Calculated properties

Calculations on Cu2Ge3 (P63/mmc) with DFT-PBEsol yield a lowest optical phonon at the zone centre (negative if imaginary) of 49.13 cm⁻¹.

With DFT-PBEsol, we obtain for TiFe3PtNi (Pm) (on the lattice of MnFe3PtNi) a mean distance to the nearest neighbour of 2.416 Å and a mean distance from the Ti site to its 13 nearest neighbours of 2.606 Å.

Calculations on Mg2SbAs3 (Cmc2_1) (at 2 GPa) with DFT-PBEsol yield a mean electron mass of 0.34 m_e.

Calculations on TaMn2S6 (C2/m) (spins ferromagnetic) with HSE06+D3(BJ) yield a largest spin moment on one atom of 3.550 μB.

Calculations on Au2HgSiS2Se2 (Fmm2) (on the lattice of Ag2HgSiS2Se2) with DFT-r2SCAN yield a mean distance to the nearest neighbour of 2.323 Å and a mean distance from the Au site to its 4 nearest neighbours of 2.581 Å.

With EAM (force field), we obtain for MoAu5 (P-62m) a volume of 17.2 Å³/atom.

Calculations on C2H2BClF3N (P-1) (at 1.5 GPa) with r²SCAN+D3(BJ) yield a longest distance from N to its first shell of neighbours of 1.142 Å and a change in volume of -8.044 %.

With SevenNet-l3i5 (machine-learned potential), we obtain for Hg2Ge2PAs3 (Pc) a transverse speed of sound in a polycrystal of 1.694 km/s and an elastic Debye temperature of 192.1 K.

With r²SCAN+rVV10, we obtain for CsRbNiC2 (P-6m2) an energy of formation of 0.05 eV/atom.

With DFT-PBEsol, we obtain for HgGa2Te2Se2 (P1) a transverse speed of sound in a polycrystal of 1.705 km/s and an elastic Debye temperature of 184.9 K.

With PET-OMAD-S (machine-learned potential), we obtain for ScHfAs (P4/nmm) an energy of formation of -0.94 eV/atom.

Calculations on HfFeCoIn (F-43m) with DFT-PBEsol yield a lowest optical phonon at the zone centre (negative if imaginary) of 171.3 cm⁻¹.

Calculations on antiperovskite Sc3InN (Pm-3m) with mBEEF yield a density of states within about 0.2 eV of the Fermi level of 0.496 states/eV per atom.

Calculations on Lu2SnTe (I-42d) (on the lattice of In2SnTe) with DFT-PBEsol yield a theoretical band gap of 0.16 eV.

With DFT-HSE06, we obtain for Bi2SeO6 (Cmce) an onset of strong absorption (10 per μm) of 2.710 eV, a reflectance at 589 nm of 21.80 %, a refractive index at 589 nm of 2.747, an extinction coefficient at 589 nm of 0.108, a refractive index at 193 nm of 2.869 and an extinction coefficient at 193 nm of 1.050.

With r²SCAN+rVV10, we obtain for HfSnS4 (P2/m) a theoretical smallest direct gap of 1.101 eV.

With DFT-HSE06, we obtain for MgMn2B2 (I4/mmm) (remark: doubtful: it relaxed to a cell whose proportions differ from the given one's by over 8%) a theoretical band gap of 0.00 eV.

Calculations on NbW4Mo2 (Cm) (+3% biaxial strain in the (001) plane, other dimensions held) with DFT-r2SCAN yield a density of states within about 0.2 eV of the Fermi level of 0.387 states/eV per atom, an energy relative to the unstrained cell of 53.34 meV/atom and a mean in-plane stress, positive in tension of 16.75 GPa.

With DFT-r2SCAN, we obtain for SrPdBr6 (R-3) (-1% uniaxial strain along [1-100]) an energy relative to the unstrained cell of 0.216 meV/atom and a uniaxial stress, positive in tension of -0.153 GPa.

Calculations on rosiaite-type lead metaantimonate with DFT-PBEsol yield a theoretical band gap of 1.90 eV. In the lab, it shows a band gap of 3.54 eV (powder, UV-vis diffuse reflectance).

Calculations on ZrSnSe2S2 (P-4) (+0.8% biaxial strain in the (110) plane) with HSE06@PBE yield a theoretical band gap of 2.05 eV.

Calculations on CrGa2Bi2 (Ibam) with DFT-PBEsol yield an energy of formation of 0.08 eV/atom.

With TASK, we obtain for RbKAgSb (P-6m2) (on the lattice of RbKNaSb) a theoretical band gap of 0.25 eV.

With v2-sregTM, we obtain for neptunium (Np) (P4/nmm) (+3% biaxial strain in the (001) plane, other dimensions held) (remark: doubtful) a mean Fermi velocity of 1.828 10⁵ m/s.